Calculated properties

Formula; Space group; System; Theory; Result; measured
Mn₃B₂; #127; -; DFT-r2SCAN; enthalpy of formation -0.30 eV atom⁻¹; -
tetragonal SiS2; I-42d; -; r²SCAN, averaged at 300 K, over all directions; mean hole effective mass mh* 1.39 mₑ; -
BaAg2GeS4; I-42m; -; HSE06+D3; V/N 22.5 Å³ per atom; volume 23.36 Å³/atom (diffraction)
TiHg; #123; -; DFT-r2SCAN; magnetic moment per atom 0.00 μB/atom; -
MnCoAs; #62; (210) face, slab: large; learned potential, on a structure that it relaxed and DFT didn't; MLIP adsorption energy of F (MLIP-relaxed structure, no DFT relaxation) -0.651 eV; -
KTaO₃; #221; -; a search for hops corrected in HSE06 (with a learned potential, which alone relaxed some or all structures); Em (H_i, 3D, HSE06) 0.563 eV; -
LiGdS₂; #166; -; DFT-r2SCAN; V/N 20.9 Å³ per atom; -
AgCuZnSiTe₄; #82; temperature: 300, doping: 20; r²SCAN with spin-orbit coupling; "inertial (conductivity) effective mass at room temperature with 10²⁰ electrons/cm³ 0.27 mₑ; (S²σ)_max for electron doping (CRTA, τ = 10 fs, T = 300 K) 5.1 μW/(cm K²); peak thermoelectric power factor (PF) for electrons along the most favorable axis at room temperature with a constant relaxation time of 10 fs 5.7 μW/(cm K²); conductivity effective mass at a hole concentration of 10²⁰ cm⁻³ and 300 K 0.57 mₑ; power factor S²σ at optimal hole doping at room temperature for a relaxation time of 10 fs 5.1 μW/(cm K²); maximum p-type power factor along the best axis at room temperature (τ = 10 fs) 5.2 μW/(cm K²)"; -